Simulation summary

crystal & symmetry & system & experiment & functional & remark & result \\
\hline
LiNbO3-type ULiO3 & - & - & - & HSE & doubtful & calculated widest gap near the Fermi level 3.450 eV \\
Mg5Zn3O8 & R-3m & Cd substituting for Zn (site 1 of 2), 16.7% Cd & - & HSE & - & calculated widest gap near the Fermi level 3.042 eV; calculated gap between filled and empty levels 3.042 eV \\
monoclinic Au2MgF8 & P2_1/c, no. 14 & Cl_F (site 1 of 4), 1/32 substitution & - & DD-r2SCANH & - & calculated widest gap near the Fermi level 5.829 eV; calculated gap between filled and empty levels 5.829 eV \\
cubic Zn4RhY & F-43m, no. 216 & - & - & GW (G0W0@r2SCAN) & - & calculated widest gap near the Fermi level 0.800 eV; calculated gap between filled and empty levels 0.800 eV \\
monoclinic Ba2SrNBi & P2/m, no. 10 & - & - & B3LYP & - & calculated widest gap near the Fermi level 0.771 eV; calculated gap between filled and empty levels 0.771 eV \\
Sn3Ge4Se2Te5 & Cm & Sb substituting for Ge (site 1 of 4), 6.25% Sb & - & HSE & - & calculated widest gap near the Fermi level 0.212 eV; calculated gap between filled and empty levels 0.000 eV \\
tetragonal GeSi4 & I-4m2, no. 119 & - & Si0.8Ge0.2 (alloy, amorphous): optical gap 1.62 eV (film, hydrogenated (a-Si1-xGex:H), glow discharge) & GFN1-xTB (tight binding) & - & calculated widest gap near the Fermi level 0.394 eV; calculated gap between filled and empty levels 0.394 eV \\
stannite Cu2CdSnSe4 & I-42m & Te substituting for Se, 1 in 16 & undoped Cu2CdSnSe4 (I-42m): band gap 0.98 eV & HLE17 & - & calculated widest gap near the Fermi level 0.958 eV; calculated gap between filled and empty levels 0.219 eV \\